According to DFT (PBEsol), ScGaN2 in P2/m (on the lattice of ScInN2) has a hole mass (harmonic mean over directions) of 0.657 m_e.

According to revPBE, a two-dimensional structure of MoSeTe (+1.5% uniaxial strain in its plane, at right angles to a shortest lattice vector, other dimensions held) (remark: doubtful) has a hole mass (harmonic mean over directions) of 0.781 m_e.

At the DFT (PBEsol) level, hexagonal indium gallium aluminum oxide In2GaAlO6 in #187 (-1% biaxial strain in the (11-20) plane) (remark: doubtful) shows a hole mass (harmonic mean over directions) of 1.743 m_e.

According to r2SCAN meta-GGA, monoclinic Al4P3Sb in #8 (+1.2% shear strain between [010] and [001]) (remark: doubtful) has a hole mass (harmonic mean over directions) of 0.301 m_e.

According to DFT-LDA, alpha-gallium(III) oxide in #167 (-1% uniaxial strain along [0001]) has a hole mass (harmonic mean over directions) of 1.401 m_e, an energy relative to the unstrained cell of 0.865 meV/atom and a uniaxial stress, positive in tension of -2.913 GPa.

According to PBE+D3(BJ), Zn2AsBr in P2 (+1.6% biaxial strain in the (001) plane) has a hole mass (harmonic mean over directions) of 0.195 m_e, an energy relative to the unstrained cell of 2.005 meV/atom and a mean in-plane stress, positive in tension of 0.999 GPa.

At the DFT (PBE) level, TaNbO5 in Pmc21 (-4.5% uniaxial strain along [100], other dimensions held) shows a hole mass (harmonic mean over directions) of 1.628 m_e.

At the DFT-LDA level, GaAlO3 in Cm shows a hole mass (harmonic mean over directions) of 3.485 m_e.

At the DFT-LDA level, TaNbS5 in P2/m (remark: doubtful) shows a hole mass (harmonic mean over directions) of 0.864 m_e.

According to PBE+D3(BJ), cubic SrF2 in Fm-3m (-0.8% biaxial strain in the (110) plane) (remark: doubtful) has a hole mass (harmonic mean over directions) of 2.132 m_e.

According to DFT (PBEsol), w-boron nitride has a hole mass (harmonic mean over directions) of 0.692 m_e.

At the DFT (PBEsol) level, YAlO3 in P3m1 shows a hole mass (harmonic mean over directions) of 1.277 m_e.

At the r2SCAN meta-GGA level, Y2GeSiO7 in Cm (remark: doubtful) shows a hole mass (harmonic mean over directions) of 2.827 m_e.

At the rev-vdW-DF2 level, monoclinic Mo4Se7Te in #8 (+1% uniaxial strain along [001]) shows a hole mass (harmonic mean over directions) of 1.071 m_e, an energy relative to the unstrained cell of 0.945 meV/atom and a uniaxial stress, positive in tension of 1.522 GPa.

According to DFT (PBEsol), Ti2Pt2GeSi in R3m (-1% biaxial strain in the (11-20) plane) has a hole mass (harmonic mean over directions) of 0.742 m_e, an energy relative to the unstrained cell of 3.221 meV/atom and a mean in-plane stress, positive in tension of -3.100 GPa.

According to r2SCAN meta-GGA, a sheet of Sb2SeTe2 (+1.5% biaxial strain in its plane) has a hole mass (harmonic mean over directions) of 0.630 m_e.

At the DFT-LDA level, tetragonal zinc tin oxide ZnSn3O4 in #99 shows a hole mass (harmonic mean over directions) of 1.060 m_e.

According to DFT-LDA, trigonal Mo2S3Se in #156 (+1.6% biaxial strain in the (0001) plane, other dimensions held) has a hole mass (harmonic mean over directions) of 0.756 m_e.

According to r2SCAN meta-GGA, cubic KBr (potassium bromide) in #221 has a hole mass (harmonic mean over directions) of 1.116 m_e, a shear modulus (Hill average) of 10.15 GPa, a Young's modulus (Hill average) of 25.85 GPa, an elastic constant C11 of 45.75 GPa and an elastic constant C12 of 5.61 GPa. As measured, KBr (Fm-3m) has a shear modulus of 7.85 GPa. As measured, KBr (cubic, Fm-3m) has a Young's modulus of 26.9 GPa (single crystal).

According to DFT (PBE), trigonal C6GeSi5 in #156 has a hole mass (harmonic mean over directions) of 0.596 m_e.

At the PBE+D3(BJ) level, monoclinic hafnium platinum sulfide HfPtS4 in #10 (+1.6% uniaxial strain along [001], other dimensions held) shows a hole mass (harmonic mean over directions) of 0.645 m_e, an energy relative to the unstrained cell of 1.388 meV/atom and a uniaxial stress, positive in tension of 1.604 GPa.

At the PBE+D3(BJ) level, 1T-HfS2 in P-3m1 shows a hole mass (harmonic mean over directions) of 0.641 m_e.

At the DFT (PBEsol) level, rhombohedral lanthanum aluminum oxide La5AlO9 in #146 shows a hole mass (harmonic mean over directions) of 4.828 m_e.

According to DFT-LDA, Al3P2As in P3m1 (+2.25% shear strain between [11-20] and [1-100]) has a hole mass (harmonic mean over directions) of 0.329 m_e, an energy relative to the unstrained cell of 1.686 meV/atom and a shear stress of 1.157 GPa.

At the r2SCAN meta-GGA level, GeSi2 in C2/m (-3% uniaxial strain along [100]) shows a hole mass (harmonic mean over directions) of 0.192 m_e.

At the r2SCAN meta-GGA level, rhombohedral indium aluminum oxide InAlO3 in #167 shows a hole mass (harmonic mean over directions) of 4.516 m_e.

According to r2SCAN meta-GGA, a two-dimensional structure of GeS3Se3Sn2 has a hole mass (harmonic mean over directions) of 0.538 m_e.

According to DFT (PBE), tetragonal strontium tin oxide Sr3Sn2O7 in #139 has a hole mass (harmonic mean over directions) of 1.346 m_e.

At the r2SCAN meta-GGA level, orthorhombic lead bismuth niobium oxide Pb2BiNbO6 in #38 (remark: doubtful) shows a hole mass (harmonic mean over directions) of 0.853 m_e.

At the DFT (PBE) level, diamond cubic silicon in #227 shows a hole mass (harmonic mean over directions) of 0.221 m_e. As measured, it has a hole mass of 0.49 m_e (300 K).

At the DFT (PBEsol) level, Hf4CoIr3Sb4 in P-43m (+1.5% uniaxial strain along [111]) shows a hole mass (harmonic mean over directions) of 0.339 m_e, an energy relative to the unstrained cell of 2.780 meV/atom and a uniaxial stress, positive in tension of 3.015 GPa.

According to PBEsol+D3(BJ), rhombohedral Al2AsSb in #160 has a hole mass (harmonic mean over directions) of 0.206 m_e, a shear modulus (Hill average) of 33.42 GPa, a Young's modulus (Hill average) of 85.47 GPa, an elastic constant C11 of 115.6 GPa and an elastic constant C12 of 41.46 GPa.